Sr$_3$ZnFe$_2$O$_6$ (P4/mmm)
functional: DFT-LDA
volume: 12.5 Å³ per atom

In2SeS (P-6m2), -1% biaxial strain in the (0001) plane
functional: r2SCAN+rVV10
hole mass (harmonic mean over directions): 0.303 m_e
energy relative to the unstrained cell: 1.608 meV/atom
mean in-plane stress, positive in tension: -0.928 GPa

Sc5Al2N7 (C2/m), -1.5% biaxial strain in the (001) plane, other dimensions held
functional: DFT (PBE)
calculated band gap: 0.27 eV

Hg2Zn2S3Se (P3m1)
functional: DFT-LDA
formation energy: -0.52 eV per atom

alpha-cristobalite SiO2 (P41212), at 1.5 GPa
functional: non-SCC DFTB (tight binding)
volume: 12.2 Å³ per atom
experimental value: SiO2 (P41212) at ambient pressure: volume = 14.27 Å³/atom (296 K, diffraction)

MgY$_2$NiCu (Cmmm)
functional: optB86b-vdW
density of states within about 0.2 eV of the Fermi level: 0.720 states/eV per atom

Al$_2$Ga$_2$P$_3$As (Pm), +0.8% uniaxial strain along [100]
functional: r2SCAN+D4
hole mass (harmonic mean over directions): 0.325 m_e

MnNiP$_2$ (P-3m1)
functional: SevenNet-l3i5 (machine-learned potential)
shear modulus (Hill average): 42.65 GPa
Young's modulus (Hill average): 117.6 GPa
elastic constant C11: 170.2 GPa
elastic constant C12: 134.8 GPa
elastic constant C13: 159.4 GPa
elastic constant C33: 282.5 GPa

MoRe$_2$O$_9$ (P4/mmm), -2% biaxial strain in the (100) plane
functional: MACE-MPA-0 (machine-learned potential)
volume: 13.3 Å³ per atom

cubic perovskite AlLaO$_3$, +3% uniaxial strain along [110], other dimensions held
functional: r2SCAN meta-GGA
mean distance to the nearest neighbour: 2.062 Å
shortest distance from La to its first shell of neighbours: 2.678 Å
longest distance from La to its first shell of neighbours: 2.758 Å

Ta3VO10 (Pm), +1.6% biaxial strain in the (001) plane
functional: r2SCAN meta-GGA
remark: doubtful
electron effective mass: 2.97 electron masses

HfTi4C2N3 (Imm2)
functional: PET-OMat-S (machine-learned potential)
formation energy: -1.45 eV per atom

MgFeO$_2$ (Pmmm), +0.5% biaxial strain in the (001) plane
functional: DFT-LDA
volume: 9.1 Å³ per atom

PbSiCl$_6$ (C2)
functional: LAK
hole mass (harmonic mean over directions): 2.173 m_e

GeSi$_3$O$_8$ (Immm), at 6 GPa
functional: MACE-MPA-0 (machine-learned potential)
remark: without LO-TO splitting
highest zone-center phonon: 923 cm⁻¹

Tl$_2$Te$_5$ (I4/m)
functional: DFT (PBEsol)
bulk modulus: 19 GPa

TaWMoS$_6$, 2D sheet
functional: optB86b-vdW
work function: 5.88 eV

TaNbCo$_4$ (R-3m)
functional: MACE-MPA-0 (machine-learned potential)
lowest optical phonon at the zone centre (negative if imaginary): 69.09 cm⁻¹

Y2Se2Te (I-4m2)
functional: HSE06 hybrid DFT
calculated band gap: 0.89 eV

Lu$_2$AsPO$_8$ (I-4m2)
functional: DFT (PBE)
remark: doubtful: it includes the strain energy of another functional's geometry
formation energy: -2.54 eV per atom

potassium tetrafluoropalladate(II) (I4/mmm)
functional: MACE-MPA-0 (machine-learned potential)
volume: 17.9 Å³ per atom

L11 CuNi (R-3m)
functional: rVV10
remark: doubtful: it includes the strain energy of another functional's geometry
formation energy: 0.04 eV per atom

Ni2PdIn3 (Cmmm)
functional: r2SCAN meta-GGA
volume: 18.2 Å³ per atom

HgClI (P-4m2), +3% shear strain between [100] and [001]
functional: GW (G0W0 from PBE)
calculated band gap: 1.48 eV